DFT results

Q: What does r²SCAN+rVV10 give for a neutral P antisite on the Pd site (site 1 of 3) in triclinic MgPd$_{3}$P in P$\bar{1}$, No. 2 (30-atom host supercell)?
A: The average DOS within approximately ±0.4 eV of the Fermi level is 0.374 states/eV per atom.

Task: estimate the SG4 result for cubic K$_{2}$NaGaH$_{6}$ in Fm$\bar{3}$m, No. 225.
Answer: ω$_{max}$(Γ) of the simulation cell 1512 cm-1, VRH Poisson's ratio 0.190, longitudinal wave speed c$_{L}$ in a polycrystal 5.029 km/s, transverse elastic wave velocity in the polycrystal 3.113 km/s and θ$_{D}$ from the mean sound velocity 434.9 K

Task: estimate the LDA result for the (100) surface plane of tetragonal CaPdAgSi$_{2}$ in I$\bar{4}$m2, No. 119 (film 6.3 angstroms in thickness).
Answer: work function 4.10 eV

Task: estimate the r²SCAN+D3(BJ) result for trigonal AsP in P3m1, No. 156.
Answer: average DOS within approximately ±0.4 eV of the Fermi level 0.119 states/eV per atom

Task: estimate the PET-OMat-S (machine-learned potential) result for SnPb5SeTe2S3 in Pm.
Answer: transverse elastic wave velocity in the polycrystal 1.484 km/s and θ$_{D}$ from the mean sound velocity 155.6 K

Task: estimate the PBEsol result for a neutral Al-site vacancy in AuCu3-type PuAl$_{3}$ (32-atom supercell, Pu-rich conditions) (remark: not the ground state).
Answer: formation energy 1.50 eV

Task: estimate the SevenNet-l3i5 (machine-learned potential) result for the (100) surface of Sr2CdAs2 in Cmc21 (4.4 Å film).
Answer: surface energy σ 0.61 J m⁻²

Q: What does r2SCAN give for ordered HgS₀.₂₅Se₀.₂₅Te₀.₅ in #115?
A: The a is 4.484 angstrom, the lattice parameter c is 12.58 angstrom, the ρ is 7.671 g/cm^3, the mean nearest-neighbour (NN) spacing is 2.703 angstrom and the mean Hg–neighbor distance (4 nearest neighbors) is 2.741 angstrom.

Q: What does PBEsol give for the (11$\bar{2}$0) surface plane of trigonal Mg$_{2}$SeTe in P3m1, No. 156 (film 13.2 angstroms in thickness)?
A: The E$_{vac}$ − E$_{VBM}$ is 5.88 eV.

Task: estimate the r²SCAN+rVV10 result for Sr2HfBiO6 in P21/c (remark: doubtful: a missing or small moment may come from starting with too little spin, or none).
Answer: theoretical E$_{gap}$ 0.00 eV

Task: estimate the r2SCAN result for hexagonal HfNi$_{2}$Cu$_{3}$ in P6/mmm, No. 191.
Answer: average DOS within approximately ±0.4 eV of the Fermi level 0.528 states/eV per atom

Q: What does optB88-vdW give for the (100) surface of YCo2BGe in I4mm (7.4 Å film) (remark: doubtful: it includes the strain energy of another functional's geometry)?
A: The surface energy σ is 2.16 J m⁻².

Q: What does PBEsol give for the (10-10) surface of Zr3C2N in P-3m1 (11.4 Å film)?
A: The surface energy σ is 3.91 J m⁻².

Task: estimate the HSEsol result for the (110) surface plane of tetragonal WMoGe$_{4}$ in P4/mmm, No. 123 (film 4.7 angstroms in thickness).
Answer: work function 4.73 eV

Q: What does PBEsol give for the (110) surface plane of tetragonal Ti$_{4}$FePd$_{3}$ in P4/mmm, No. 123 (film 10.0 angstroms in thickness)?
A: The average DOS within approximately ±0.2 eV of the Fermi level is 1.063 states/eV per atom.

Q: What does r2SCAN give for orthorhombic Au$_{5}$Ag$_{4}$In$_{2}$ in Pbam, No. 55?
A: The average DOS within approximately ±0.4 eV of the Fermi level is 0.278 states/eV per atom.

Q: What does r2SCAN give for trigonal SrPbTe$_{2}$ in P$\bar{3}$1m, No. 162?
A: The θ$_{D}$ from the mean sound velocity is 177.5 K.

Q: What does mBEEF give for the (0001) surface plane of trigonal Co$_{2}$Ga$_{2}$Sn in P$\bar{3}$m1, No. 164 (film 14.6 angstroms in thickness)?
A: The average DOS within approximately ±0.2 eV of the Fermi level is 0.741 states/eV per atom.

Q: What does r2SCAN give for the (10$\bar{1}$0) surface plane of hexagonal ZrRuAl in P$\bar{6}$2m, No. 189 (film 14.7 angstroms in thickness)?
A: The surface energy σ is 1.87 J m⁻².

Q: What does vdW-DF-cx give for the (110) surface plane of tetragonal Ag$_{3}$CuAl$_{3}$ in I4mm, No. 107 (film 10.5 angstroms in thickness) (remark: doubtful: the k-mesh, or the interpolation on it, may be too coarse)?
A: The work function is 4.32 eV.

Q: What does SevenNet-l3i5 (machine-learned potential) give for a S atom occupying a Se lattice site in tetragonal Zr$_{3}$Zn$_{4}$Se in I4/mcm, No. 140 (sublattice concentration 1/4)?
A: The substitutional energy is -0.60 eV.

Task: estimate the PBEsol result for Mg4La2AuAg in Amm2.
Answer: formation energy per atom -0.37 eV/atom

Task: estimate the PBEsol result for orthorhombic caesium tribromide (CsBr$_{3}$) in Pnma, No. 62.
Answer: formation energy per atom -1.15 eV/atom
In the lab, it shows a formation enthalpy of -432.6 kJ/mol (298.15 K, National Bureau of Standards evaluation of measurements).

Task: estimate the v2-sregTM result for rhombohedral WCo$_{4}$NiSi$_{9}$ in R3m, No. 160.
Answer: average DOS within approximately ±0.4 eV of the Fermi level 0.316 states/eV per atom

Task: estimate the mBEEF result for monoclinic Ta$_{3}$WSe$_{8}$ in Cm, No. 8.
Answer: average DOS within approximately ±0.4 eV of the Fermi level 0.434 states/eV per atom

Q: What does HSE06 give for hexagonal caesium bromide (CsBr) in P6$_{3}$/mmc, No. 194?
A: The V/N is 49.3 Å³/atom.

Task: estimate the HSE06 result for cubic Be$_{6}$NiO$_{8}$ in Fm$\bar{3}$m, No. 225.
Answer: modulus of rigidity (Hill average) 140.5 GPa, Young's modulus E in the Hill approximation 350.3 GPa, c$_{11}$ 315.3 GPa, c$_{12}$ 188.0 GPa, c$_{44}$ 236.9 GPa and VRH Poisson's ratio 0.247

Q: What does HSE06 give for a neutral Al antisite on the As site (site 1 of 4) in triclinic InAl$_{5}$P$_{2}$As$_{4}$ in P1, No. 1 (24-atom host supercell) (remark: doubtful: the moment doesn't fit the electron count, so bands are partly filled on this k-mesh)?
A: The theoretical maximum bandgap in the neighbourhood of the Fermi energy is 0.519 eV, the theoretical highest occupied to lowest unoccupied eigenvalue gap is 0.000 eV, the total magnetic moment per cell is 1.25 Bohr magnetons and the maximum atom-resolved spin moment is 0.231 Bohr magnetons.

Q: What does mBEEF give for a neutral F-site vacancy (site 1 of 3) in orthorhombic BaMo$_{2}$F$_{8}$ in Immm, No. 71 (pure-element reservoirs, 33-atom supercell) (remark: not the ground state; doubtful: it includes the strain energy of another functional's geometry)?
A: The formation energy is 5.56 eV.

Task: estimate the r²SCAN+rVV10 result for the (11-20) surface of CoRhF6 in R-3 (7.4 Å film).
Answer: electron affinity 7.53 eV

Task: estimate the r2SCAN result for the (10$\bar{1}$0) surface plane of trigonal Ta$_{2}$NbC$_{3}$ in P$\bar{3}$m1, No. 164 (film 10.9 angstroms in thickness).
Answer: mean nearest-neighbour (NN) spacing 2.119 angstrom, slab thickness between the outermost nuclei 9.716 angstrom and closest atom–atom distance 2.012 angstrom

Q: What does r2SCAN give for a Pt atom occupying an In lattice site in orthorhombic indium(II) sulfide (sublattice concentration 1/16) (remark: doubtful)?
A: The substitutional energy is 2.43 eV.